Simulation summary

PdCu4Sb in F-43m; optB86b-vdW; volume per atom 14 Å³/atom
Pt2SnSiS2 in P21; DFT-PBEsol; volume per atom 18 Å³/atom
W2IrRh in P4/mmm; DFT-PBEsol; volume per atom 15 Å³/atom
LiNiO2 in P21/c; DFT-r2SCAN; volume per atom 8 Å³/atom
MgSnS3 in Pnma; DFT-PBEsol; volume per atom 20 Å³/atom
K3Ta2NbO9 in P-3m1; optB88-vdW; volume per atom 13 Å³/atom
IrCuZnGa in I-4m2; DFT-PBEsol; volume per atom 13 Å³/atom
Sb3AsO4F4 in P1; r²SCAN+D3(BJ); volume per atom 17 Å³/atom
IrIn6 in P4/mmm, -3% biaxial strain parallel to (110); DFT-PBEsol; volume per atom 23 Å³/atom
CuRhPt2Al4 in P4mm; DFT-PBEsol; volume per atom 14 Å³/atom
KTiF2Cl2 in P4/mmm; PET-OMat-S (machine-learned potential); volume per atom 22 Å³/atom
SrYAlGa3 in R3m; r²SCAN+D3(BJ); volume per atom 21 Å³/atom
ZrS in P4/nmm; mBEEF; volume per atom 18 Å³/atom [expt.: volume = 19.88 Å³/atom (diffraction)]
Ca2PbSe3 in P-3m1; PET-OMAD-S (machine-learned potential); volume per atom 26 Å³/atom
ZrIr2Co in C2/m; HISS; volume per atom 14 Å³/atom
keutschite (AgCu2AsS4); DFT-r2SCAN; volume per atom 19 Å³/atom
Sr2Ag in Pnnm; DFT-HSE06; volume per atom 45 Å³/atom
ScZr4In in Cmmm; DFT-r2SCAN; volume per atom 23 Å³/atom
Ga3AsBi2 in I-4m2; BEEF-vdW; volume per atom 31 Å³/atom
CaRh3Sn2 in P6mm; SOGGA; volume per atom 19 Å³/atom
ScSbSe in I4/mmm; r²SCAN-L; volume per atom 23 Å³/atom
CsAg2Br3 in Immm; SevenNet-0+D3(BJ) (machine-learned potential); volume per atom 32 Å³/atom
Hf2ZrSSe5 in Cm, +2% biaxial strain in the (001) plane; r²SCAN+D3(BJ); volume per atom 26 Å³/atom
YSc3In2N6 in P3m1, +1.5% biaxial strain parallel to (10-10); r²SCAN-L; volume per atom 13 Å³/atom
Mg2AlIn3Se8 in R-3m; PET-OMAD-S (machine-learned potential); volume per atom 25 Å³/atom
TiRh4 in I4/mmm; LAK; volume per atom 15 Å³/atom
BaHBrCl in Pm, at 2 GPa; HISS+SOC; volume per atom 25 Å³/atom
Rb3KI4 in Cmmm, -1% biaxial strain in the (001) plane; DFT-PBEsol; volume per atom 47 Å³/atom
TaPt2 in Cmcm; DFT-r2SCAN; volume per atom 16 Å³/atom [expt.: volume = 15.90 Å³/atom (diffraction)]
Al2InSe2S2 in Cm; DFT (LDA); volume per atom 20 Å³/atom
CuPdSn8 in C222; DFT (LDA); volume per atom 23 Å³/atom
Ba4Mn4Sn3Ge in I4mm; DFT-HSE06 (remark: not the ground state; doubtful); volume per atom 31 Å³/atom